NbAg2 (P6/mmm) / r²SCAN / theoretical density: 9.987 g/cm3 / average nearest-neighbor distance: 2.696 Å / lattice constant a: 4.689 Å / cell length c: 2.696 Å / average distance from the Ag site to its 11 nearest neighbors: 2.878 Å
Na₄ZnSb₂ (R3̄m) / GGA-PBEsol / electron effective mass: 0.16 m_0
Mg₆GeO₈ (Fm3̄m), -0.8% isotropic strain within the (001) plane / r2SCAN+rVV10 / electron effective mass: 0.37 m_0
Ti₇Cr (I4/mmm) / r²SCAN / theoretical density: 4.928 g/cm3 / average nearest-neighbor distance: 2.718 Å / lattice constant a: 4.467 Å / cell length c: 13.07 Å / d_avg (Ti site to first-shell neighbours): 2.908 Å
MnAl₆Ge₂ (P6̄2m), lattice fixed to that of MnAl₆Sn₂ / r²SCAN (remark: doubtful) / mL (most magnetic element): 0.013 μ_B
Mo₃Si₅C₈ (P3m1) / GGA-PBEsol / computed electronic band gap: 0.00 eV
Ti₄RuAu (P4/mmm) / SCAN / reflectivity at 589 nm: 59.37 % / RI at 589 nm: 3.929 / imaginary part of the refractive index at 589 nm: 3.793 / RI at 193 nm: 1.271 / imaginary part of the refractive index at 193 nm: 2.533
Na₂PtO₃ (C2/m) / r²SCAN (remark: doubtful) / harmonic mean of the directional hole effective masses: 1.754 m_0
Rb3TcO4 (I-42m), +2% uniaxial strain along [100], other dimensions held / HSE / electron effective mass: 1.47 m_0
MoB (I41/amd) / r2SCAN+SOC / near-Fermi-level density of states (DOS, window half-width ≈ 0.2 eV): 0.313 states/eV per atom
BeOsSi (I4mm) / WC / cell volume per atom: 11.3 A^3/atom
Sc₃InAl₂N₆ (Amm2), lattice fixed to that of Sc₃InGa₂N₆ / r²SCAN / average nearest-neighbor distance: 2.103 Å / average distance from the Al site to its 6 nearest neighbors: 2.179 Å
CoPdB₂ (P2₁/c), uniaxially strained by -2% along [010] / GGA-PBEsol / near-Fermi-level density of states (DOS, window half-width ≈ 0.4 eV): 0.444 states/eV per atom / total energy per atom referenced to zero strain: 2.333 meV atom⁻¹ / σ (uniaxial, tension positive): -4.433 GPa
9R-BaGeO3 (R-3m) / BLYP / electron effective mass: 0.26 m_0
TiZrTaSe₆ (P3m1) / rev-vdW-DF2 / near-Fermi-level density of states (DOS, window half-width ≈ 0.2 eV): 0.395 states/eV per atom
MgGeO₃ (magnesium metagermanate) (Pbca), -0.75% isotropic strain within the (001) plane / HSE / computed electronic band gap: 5.07 eV; vs measured: unstrained MgGeO3 (Pbca): optical gap = 5.68 eV (polycrystal, 295 K, diffuse reflectance)
Hf₂Pt₃Si₄ (P3̄m1) / vdW-DF-C09 / near-Fermi-level density of states (DOS, window half-width ≈ 0.2 eV): 0.360 states/eV per atom
WPt4Cu3 (I4/mmm) / PET-OMat-S (machine-learned potential) / elastic tensor component C44: 89.28 GPa / Poisson's ratio (Voigt–Reuss–Hill average): 0.335 / polycrystalline longitudinal sound velocity: 4.252 km/s / polycrystalline transverse sound velocity: 2.118 km/s / ΘD (elastic): 291.4 K
Ti2Ni3 (Cmcm) / MACE-MPA-0 (machine-learned potential) / cell volume per atom: 12.9 A^3/atom
Mn₅ZnGa₄ (P4/mmm), +2.4% isotropic strain within the (001) plane / GGA-PBEsol / out-of-plane strain ε⊥ for the (001) orientation: -3.203 %
TiPt₂S₃Se₃ (P3m1), -1.6% isotropic strain within the (0001) plane / rev-vdW-DF2 / cell volume per atom: 20.2 A^3/atom
CaB₄O₇ (calcium tetraborate) (Cmcm) / HSE / computed smallest valence-to-conduction band gap at the same k-point: 8.972 eV
CoNiCu₄Al₄ (Cm) / GGA-PBEsol / near-Fermi-level density of states (DOS, window half-width ≈ 0.2 eV): 0.539 states/eV per atom
CoAg₂Cu (P4/mmm) / SevenNet-0 (machine-learned potential) / Hill-averaged shear modulus GH: 26.42 GPa / E_Hill: 72.80 GPa / elastic tensor component C11: 168.1 GPa / elastic tensor component C12: 54.02 GPa / elastic tensor component C13: 83.86 GPa / elastic tensor component C33: 117.1 GPa
AlB₄N₅ (I4̄m2), -1.5% isotropic strain within the (100) plane / GFN1-xTB (tight binding) / cell volume per atom: 6.7 A^3/atom
2H-tantalum(IV) sulfide / r2SCAN+rVV10 / cell volume per atom: 19.4 A^3/atom; vs measured: volume = 19.18 Å³/atom (diffraction)
RbKCdO₂ (I4mm), +3% isotropic strain within the (001) plane / mBEEF / cell volume per atom: 25.1 A^3/atom
YRhC (P4₂/mmc), lattice fixed to that of YCoC / PET-OMat-S (machine-learned potential) / Hill-averaged shear modulus GH: 54.77 GPa / E_Hill: 150.9 GPa / elastic tensor component C11: 571.0 GPa / elastic tensor component C12: 127.1 GPa / elastic tensor component C13: 131.3 GPa / elastic tensor component C33: 186.6 GPa
V3Re4 (R-3) / GGA-PBEsol / cell volume per atom: 13.8 A^3/atom
CuAlS2 (P-4m2) / GW (G0W0@HSE06) / computed smallest valence-to-conduction band gap at the same k-point: 2.852 eV; vs measured: CuAlS2 (chalcopyrite, I-42d): band gap = 3.5 eV (direct)
Mg6MnAs2 (P-62m), +1.5% uniaxial strain along [0001] / TM / near-Fermi-level density of states (DOS, window half-width ≈ 0.2 eV): 0.524 states/eV per atom / spin polarization near the Fermi level: -56.10 % / largest atomic spin magnetic moment: 3.627 μ_B / total energy per atom referenced to zero strain: 0.791 meV atom⁻¹ / σ (uniaxial, tension positive): 0.690 GPa
BaSrPb (P4/nmm) / GW (G0W0@r2SCAN) / computed electronic band gap: 0.56 eV